TaAu$_3$ (Fm-3m, No. 225) by PBEsol+SOC => electronic density of states near the Fermi level (within about 0.2 eV) 0.382 states/eV per atom, average v$_F$ 5.884 10⁵ m/s
U$_2$N$_2$Se (P-3m1, No. 164) by r2SCAN-L => electronic density of states near the Fermi level (within about 0.2 eV) 0.897 states/eV per atom, spin polarization near the Fermi level 99.90 %, maximum site-projected spin moment 1.985 Bohr magnetons [lab value: ordered moment 2.3 μB (for U, 4 K, neutron diffraction)]
AgCuZnSiTe$_4$ (I-4, No. 82) by HSE => calculated band gap 1.00 eV
LaMnGe (P4/nmm, No. 129), +2% uniaxial strain along [001], other dimensions held by r2SCAN+SOC => magnetic moment per atom 1.05 Bohr magnetons per atom